[r2SCAN] orthorhombic TiPN3 (Amm2, No. 38): lattice constant a = 2.823 Å, lattice constant b = 5.312 Å, lattice constant c = 8.484 Å
[PBEsol] Cs2SiSe4 (P-1): lattice constant a = 7.554 Å, lattice constant b = 8.464 Å, lattice constant c = 9.593 Å
[MACE-MPA-0 (machine-learned potential)] monoclinic Ni2Cu2Al3 intermetallic (C2/m, No. 12), (001) facet, 11.7 Å film: surface energy = 1.76 J/m2
[PBE+D3(BJ)] TiVS4 (P2/m): net moment = 0.08 μB/atom
[PBEsol] baddeleyite-type NbNO (P21/c, No. 14), (010) facet, 5.0 Å film: surface energy = 2.88 J/m2
[revPBE] AuCu I, substitutional silver on the copper site (AgCu), 25% Ag: density of states within about 0.4 eV of the Fermi level = 0.270 states/eV per atom
[PBEsol] cubic Fe (Fm-3m, No. 225) (remark: doubtful): largest spin moment on one atom = 0.175 μB; vs lab value: Fe (γ (fcc)): ordered moment 0.7 μB (for Fe, precipitates in fcc copper, 1.5-4.6 K, neutron diffraction)
[PBEsol] tetragonal Ge2SiN4 (I-42d, No. 122): lattice constant a = 6.734 Å, lattice constant c = 6.617 Å
[PBE] hexagonal magnesium telluride (MgTe) (P6422, No. 181), (10-10) facet, 10.3 Å film: computed band gap = 1.90 eV; vs lab value: bulk MgTe (phase not stated): band gap 3.49 eV
[PBEsol] tetragonal magnesium telluride (MgTe3) (P-421m, No. 113), (100) facet, 15.5 Å film (remark: doubtful: the cells may differ in a second way, such as a distortion that only some of them made, so their differences needn't come from the stated change): mean distance to the nearest neighbour = 2.869 Å, distance between the film's outermost nuclei = 14.40 Å, shortest distance between two atoms = 2.836 Å
[PBE] α-Sn (Fd-3m), Ga substituting for Sn, 1 in 32 (remark: doubtful): substitution energy = -0.04 eV
[r2SCAN] trigonal Hg6SSe2Te3 (P3m1, No. 156), neutral selenium monovacancy (VSe) (site 1 of 2), 36-atom cell: mean outward shift of the defect site's first shell of neighbours = 0.016 Å, largest shift of a host atom = 1.949 Å
[PBE] orthorhombic Co2Ni2Si7Ge (Fmm2, No. 42), substitutional copper on the silicon site (CuSi) (site 1 of 5), 1 in 14: lattice constant a = 7.657 Å, lattice constant b = 7.673 Å, lattice constant c = 10.90 Å, mean distance from the doped site to its 4 nearest neighbours = 2.449 Å, change in volume per atom = 0.100 %
[PET-OMat-S+D3(BJ) (machine-learned potential)] tetragonal CsTlClI (P4mm, No. 99): bulk modulus = 12 GPa
[PBEsol] monoclinic SnSi3CGe3 (Cm, No. 8): energy of formation = 0.17 eV/atom
[r2SCAN] wurtzite HgTe, (10-10) facet, 12.0 Å film: electron affinity = 4.47 eV; vs lab value: HgTe (F-43m): electron affinity 5.5 eV
[optB88-vdW] orthorhombic titanium tungsten silicide (TiWSi4) (F222, No. 22), (110) facet, 8.1 Å film: work function = 4.49 eV
[PBEsol] rhombohedral CdZnSi2O6 (R3, No. 146), neutral cadmium antisite on the zinc site (CdZn), 40-atom cell, from the pure elements: defect formation energy = 0.80 eV
[r²SCAN+D3(BJ)] trigonal hafnium niobium tin sulfide (HfNbSnS6) (P3m1, No. 156), substitutional titanium on the hafnium site (TiHf), 1 in 4: density of states within about 0.4 eV of the Fermi level = 0.264 states/eV per atom
[optB88-vdW] rhombohedral MgSc4CdAl2 intermetallic (R-3m, No. 166), substitutional silver on the magnesium site (AgMg), 1 in 4: density of states within about 0.4 eV of the Fermi level = 0.722 states/eV per atom
[r2SCAN] monoclinic scandium gallium yttrium nitride (ScGaY2N4) (Pm, No. 6): computed band gap = 2.01 eV
[HSE06] rhombohedral graphite (C), isolated sheet, 5 layers: work function = 4.32 eV; vs lab value: C (P63/mmc): work function 4.8 eV (film, 7 layers, Kelvin probe force microscopy in ultra-high vacuum)
[LDA] Hf2Pt2Se3S5, isolated sheet (remark: doubtful: it includes the strain energy of another functional's geometry): energy of formation = -0.97 eV/atom
[PBE] Li2TaNbO6 (R-3): lattice constant a = 5.210 Å, lattice constant c = 13.85 Å
[PBE] TaNbFe4Al2 (R-3m), (11-20) surface, 6.3 Å film (remark: doubtful): mean distance to the nearest neighbour = 2.492 Å, distance between the film's outermost nuclei = 4.404 Å, shortest distance between two atoms = 2.437 Å
[PBE] HfZrSe2Te2 (Pm), sheet, 1 layer: density of states within about 0.2 eV of the Fermi level = 0.195 states/eV per atom
[PBE+D3] Cu3Ti-type Cu3Sn, (100) facet, 8.4 Å film (remark: doubtful: it includes the strain energy of another functional's geometry): surface energy = 1.40 J/m2
[MACE-MPA-0 (machine-learned potential)] trigonal NbMo2 intermetallic (P-3m1, No. 164), (10-10) facet, 15.5 Å film: surface energy = 2.98 J/m2
[optB88-vdW] orthorhombic Te (Cmmm, No. 65), (100) facet, 6.8 Å film: surface energy = 0.33 J/m2
[TPSS] monoclinic calcium arsenide (CaAs3) (C2/m, No. 12) (remark: doubtful: it includes the strain energy of another functional's geometry): energy of formation = -0.63 eV/atom
[PBE] tetragonal zirconium vanadium sulfide (ZrVS8) (P422, No. 89): energy of formation = -0.79 eV/atom
[SevenNet-l3i5 (machine-learned potential)] orthorhombic TiSiO4 (Cmmm, No. 65), (100) facet, 9.4 Å film: surface energy = 0.74 J/m2